Calculated properties

r²SCAN gives Zr5NbN5H2 [P3m1] a ρ of 7.08 g/cm3, an E_coh of 6.35 eV per atom and an electronic density of states at the Fermi level N(EF) of 0.275 per eV per atom. r²SCAN gives La2SiO5 [P2_1/c] an elastic shear modulus of 45 GPa and a modulus of elasticity of 117 GPa. r²SCAN predicts that Sc4GeAs3 [Cmmm] has an E_form of -1.35 eV per atom. r²SCAN+rVV10 predicts that antiperovskite Sr3SbN has a lattice thermal conductivity along the most conductive direction at 300 K (BTE, r2SCAN) of 2.78 W/(m·K). r²SCAN gives half-Heusler PtHfGe(1 1 1) surface a surface energy of 1.85 J/m². r²SCAN gives LaPdO2 [P4/mmm] a magnetic moment per atom of 0.00 μ_B/atom. TASK predicts that V2Sc2Ag2CaSiO12 [I4_1/acd] has a calculated difference between the minimum direct gap and the fundamental gap with the TASK functional of 0.07 eV. r²SCAN+U gives columbite-type V2NiO6(0 1 0) surface [Pbcn] a surface energy of 0.72 J/m². r²SCAN gives the (132) surface of HfWRe2N6 [C2221] a surface energy of 2.62 J/m². r²SCAN+rVV10 gives the (311) surface of Pd3Se4 [Fd-3m] an E_vac − EF of 5.46 eV. r²SCAN gives Co2FeMn(2 1 0) surface [Fm-3m] a surface energy of 2.66 J/m². r²SCAN gives Na7BiMg2HgTeO12 [C2] a bulk modulus K of 89 GPa. PBE0 gives Ta2NaRb3Cs2O8 [R3] a magnetic moment per atom of 0.00 μ_B/atom. r²SCAN predicts that the (211) surface of In4Se5 [I4/m] has a surface energy of 0.28 J/m². HSE06 predicts that TiGeO4 [I-4m2] (temperature: 300) has a lattice thermal conductivity along the most conductive direction at 300 K from the Boltzmann transport equation with HSE06 of 23.84 W/(m·K), a mean lattice contribution to the thermal conductivity at 300 K with all elements monoisotopic (Boltzmann equation, HSE06) of 22.11 W/(m·K), a fraction of the scattering of heat-carrying phonons arising from four-phonon (4ph) processes in an HSE06 Boltzmann transport calculation at 300 K of 3.7 %, a cutoff MFP giving half of the total lattice thermal conductivity at 300 K by the BTE with the HSE06 hybrid functional of 48.8 nm, a BTE-calculated a-axis lattice thermal conductivity κL at T = 300 K at the HSE06 level of 23.84 W/(m·K) and a HSE06 phonon thermal conductivity in the b direction at 300 K from Boltzmann transport theory of 23.84 W/(m·K). r²SCAN gives BeZnO2 [I-42d] (temperature: 300) a lattice thermal conductivity along the most conductive direction at 300 K (BTE, r2SCAN) of 28.39 W/(m·K), a direction-averaged phonon thermal conductivity of the isotopically pure crystal at 300 K from the Boltzmann transport equation with r2SCAN of 28.28 W/(m·K), a four-phonon (4ph) share of scattering among the phonons responsible for heat transport at 300 K from the Peierls–Boltzmann equation in r2SCAN of 4.3 %, a Λ at κ_cum/κL = 0.5 (r2SCAN phonon BTE, 300 K) of 165.3 nm, a lattice thermal conductivity along the a axis at 300 K from the Boltzmann transport equation with r2SCAN of 28.39 W/(m·K) and a b-axis κl at T = 300 K obtained by solving the BTE with the r²SCAN functional of 28.39 W/(m·K). r²SCAN's bands fitted to HSE06's (with spin-orbit coupling) predicts that WOBr4 [I4] (temperature: 600, bands: hse06, carriers: holes, doping: 19) has an energy gap Eg of the band structure used, at the HSE06+SOC level of 1.77 eV. r²SCAN predicts that MoHfRbCsN4 [P2_13] (temperature: 300) has a lattice contribution to the c-axis thermal conductivity at 300 K from Boltzmann transport theory at the r2SCAN level of 0.83 W/(m·K). r²SCAN predicts that Ir2La6O [P2_1/c] has a ρ of 8.21 g/cm3, an energy relative to the most stable decomposition products of 30 meV per atom, an E_coh of 5.65 eV per atom and an electronic density of states at the Fermi level N(EF) of 0.74 per eV per atom. r²SCAN+U predicts that KAgV2Te2O12 [P-3] has an E_form of -1.60 eV per atom. r²SCAN gives Nb4AgLi3O12(1 0 0) surface [Im-3] a surface energy of 1.56 J/m². r²SCAN gives Cu2Li3O4 [C2/m] an average volume per atom of 9.7 Å³ per atom. Measurements on Cu2Li3O4 (C2/m) find a volume of 9.74 Å³/atom (diffraction). r²SCAN predicts that Al2Pt5O4(0001) surface [P3m1] has a surface energy of 1.54 J/m². G0W0 from r²SCAN predicts that AgY [Cmcm] has a τe at 2 eV (G₀W₀) of 3.1 fs, a mean free path for inelastic scattering of 2 eV electrons at the G0W0 level of 1.2 nm, a mean free path for inelastic scattering of 5 eV electrons at the G0W0 level of 0.3 nm, a quasihole lifetime at 2 eV from one-shot GW of 2.7 fs and a G0W0 hole inelastic mean free path at 2 eV of 1.4 nm.